## cubic K3LiO2 (space group Pn-3m)
MACE-MPA-0 (machine-learned potential) results
remark: without LO-TO splitting
highest zone-center phonon: 318 cm-1

## rhombohedral perovskite LaAlO3
DFT-PBEsol results
remark: without LO-TO splitting
highest zone-center phonon: 755 cm-1

## monoclinic Ti8CN3 (space group P2/m)
PET-MAD-S 1.6 (machine-learned potential) results
remark: without LO-TO splitting
highest zone-center phonon: 658 cm-1

## InGaS2, sheet, -1% biaxial strain in its plane
MACE-MPA-0 (machine-learned potential) results
remark: without LO-TO splitting
highest zone-center phonon: 307 cm-1

## HfSnO4 (space group Cmmm)
DFT-PBEsol results
remark: without LO-TO splitting
highest zone-center phonon: 762 cm-1

## rhombohedral Al4C3, +1.5% biaxial strain in the (11-20) plane
DFT-PBEsol results
remark: without LO-TO splitting
highest zone-center phonon: 820 cm-1
experimental value: Al4C3 (R-3m): highest zone-centre phonon 864 cm⁻¹ (the highest of six Raman-active modes, at room temperature, by Raman spectroscopy, on a powder)

## 2H-WS2 (space group P63/mmc)
DFT (LDA) results
remark: without LO-TO splitting
highest zone-center phonon: 443 cm-1
experimental value: highest zone-centre phonon 438 cm⁻¹ (at 300 K, by infrared reflectance, on a pressed pellet)

## tetragonal HfSiO (space group P4/nmm)
PET-MAD-S 1.6 (machine-learned potential) results
remark: without LO-TO splitting
highest zone-center phonon: 542 cm-1

## rhombohedral IrAuZn2Ge2 (space group R3m)
PET-OMat-S (machine-learned potential) results
remark: without LO-TO splitting
highest zone-center phonon: 184 cm-1

## cubic TiSiO4 (space group F-43m)
DFT (r2SCAN) results
remark: without LO-TO splitting
highest zone-center phonon: 1094 cm-1

## GeSi2 (space group Imma), at 6 GPa
DFT (LDA) results
remark: without LO-TO splitting
highest zone-center phonon: 539 cm-1

## trigonal Zn6SSe4Te (space group P3m1)
MACE-MPA-0 (machine-learned potential) results
remark: without LO-TO splitting
highest zone-center phonon: 289 cm-1

## trigonal TiTaN2 (space group P-3m1)
DFT-PBE results
remark: without LO-TO splitting
highest zone-center phonon: 521 cm-1

## trigonal MgGeN2 (space group P3m1), +1.5% uniaxial strain along [0001]
DFT (r2SCAN) results
remark: without LO-TO splitting
highest zone-center phonon: 826 cm-1

## rhombohedral AgCrO2 (space group R-3m), on the lattice of NaCrO2
MACE-MPA-0 (machine-learned potential) results
remark: without LO-TO splitting
highest zone-center phonon: 546 cm-1

## rhombohedral SiGe (space group R-3m), +3% biaxial strain in the (10-10) plane, other dimensions held
GFN1-xTB (tight binding) results
remark: without LO-TO splitting
highest zone-center phonon: 390 cm-1
experimental value: Si0.5Ge0.5 (diamond-type random alloy, Fd-3m): highest zone-centre phonon 490 cm⁻¹ (film, 300 K, Raman scattering)

## hexagonal ZnIn2GeO6 (space group P-6m2)
MACE-MPA-0 (machine-learned potential) results
remark: without LO-TO splitting
highest zone-center phonon: 727 cm-1

## trigonal Cd3S2Te (space group P3m1), -1% biaxial strain in the (0001) plane
Stillinger-Weber (force field) results
remark: without LO-TO splitting
highest zone-center phonon: 367 cm-1

## orthorhombic Sn3Ge2Si (space group Imm2)
PET-OMat-S (machine-learned potential) results
remark: without LO-TO splitting
highest zone-center phonon: 353 cm-1

## rhombohedral NbMoAl10 (space group R-3)
PET-OMat-S (machine-learned potential) results
remark: without LO-TO splitting
highest zone-center phonon: 376 cm-1

## LaLi2In (space group Fm-3m), at 1 GPa
PET-OMat-S (machine-learned potential) results
remark: without LO-TO splitting
highest zone-center phonon: 317 cm-1

## orthorhombic PbZrO3 (space group Amm2), -0.75% uniaxial strain along [010]
DFT-PBEsol results
remark: without LO-TO splitting
highest zone-center phonon: 565 cm-1

## rhombohedral Pb4HgSeTe4 (space group R3m)
GFN1-xTB (tight binding) results
remark: without LO-TO splitting
highest zone-center phonon: 180 cm-1

## NbN (space group Fm-3m)
DFT-PBE results
remark: without LO-TO splitting
highest zone-center phonon: 357 cm-1